Simulation summary

Within DFT-r2SCAN, La3Al4 [Immm] is found to have an E_form of -0.4 eV/atom. Within DFT-r2SCAN, cubic Rb₂KLuF₆ is found to have an average volume per atom of 20 Å³/atom. Within DFT-PBEsol, hexagonal Ti₃O [P6₃/mcm] is found to have a net spin moment of 0.0 Bohr magnetons per atom. Sr2PtTiO5 [Pmm2] was studied in DFT-HSE06, where its average volume per atom equals 13 Å³/atom. rhombohedral SrEu(CO₃)₂ [R3m] was studied in DFT-r2SCAN (remark: the magnetic order is undecided), where its maximum atomic magnetic moment μ_max equals 6.78 μ_B, its saturation magnetic polarisation J_s equals 0.64 T and its lowest energy among non-FM spin configurations, referenced to FM equals 1 meV per magnetic atom. In the lab, BaAl2O4 (P63) shows a density of 3.99 g/cm³. Within DFT-r2SCAN, rhombohedral BaAl₂O₄ [R3] is found to have a ρ of 3.80 g/cm3 and a cohesive energy of the solid of 6.20 eV/atom. Within DFT-r2SCAN, rhombohedral Ni₃MnFe₂O₈ [R3m] is found to have a ρ of 5.57 g/cm3, an energy relative to the most stable decomposition products of 104 meV per atom, a cohesive energy of the solid of 5.01 eV/atom and a DOS(E_F) of 0.47 per eV per atom. monoclinic LiNi₄O₈ [Cm] was studied in DFT-r2SCAN, where its average volume per atom equals 9 Å³/atom. tetragonal Bi₃O₄Br [P4/mmm] was studied in DD-r2SCANH with spin-orbit coupling, where its excess of the smallest direct bandgap over the fundamental bandgap at the DD-r2SCANH level equals 0.61 eV. Within DFT-r2SCAN, EuTa2Os4Si2 [I4/mmm] is found to have a bulk modulus of 176 GPa. Within DFT-r2SCAN, cubic CsHgCl3 [Pm-3m] is found to have a net spin moment of 0.0 Bohr magnetons per atom. Within r2SCAN+rVV10, orthorhombic FeCl₂F [Immm] is found to have an average volume per atom of 19 Å³/atom. Within DFT-HSE06, orthorhombic Rb₂Ag₂SnTe₄ [Fmm2] is found to have an average volume per atom of 35 Å³/atom. rhombohedral Cm₆WO₁₂ [R-3] was studied in DFT-r2SCAN, where its average volume per atom equals 15 Å³/atom. Within DFT-r2SCAN, Hf3Ge2 [P4/mbm] is found to have a net spin moment of 0.0 Bohr magnetons per atom. monoclinic Ca₃CoRhO₆ [C2/c] was studied in r2SCAN+U, where its E_form equals -2.3 eV/atom. tetragonal Cs₃PdH₃ [P4/mmm] was studied in DFT-HSE06, where its calculated energy gap equals 1.9 eV. Within DFT-PBE, BeB5P3 [P-43m] is found to have an E_form of 0.0 eV/atom. elpasolite Cs₂NaScBr₆ [Fm-3m] was studied in r2SCAN+rVV10, where its ρ equals 4.08 g/cm3, its energy relative to the most stable decomposition products equals -12 meV per atom and its cohesive energy of the solid equals 3.61 eV/atom. Experiment gives ErBi (Fm-3m) a volume of 29.59 Å³/atom (diffraction). NaCl-type ErBi was studied in r2SCAN+rVV10, where its average volume per atom equals 30 Å³/atom. Within r2SCAN+rVV10, monoclinic CsAuBr₄ [P2₁/c] is found to have a calculated energy gap of 1.7 eV. Within r2SCAN+rVV10, trigonal Tl₂Zr(BO₃)₂ [P-3] is found to have a bulk modulus of 36 GPa. rhombohedral Ba₂LaSbO₆ [R-3] was studied in DFT-r2SCAN, where its ρ equals 6.49 g/cm3, its energy relative to the most stable decomposition products equals -78 meV per atom and its cohesive energy of the solid equals 5.62 eV/atom. Within r2SCAN+rVV10, hexagonal Li₅NS [P-6m2] is found to have a net spin moment of 0.0 Bohr magnetons per atom.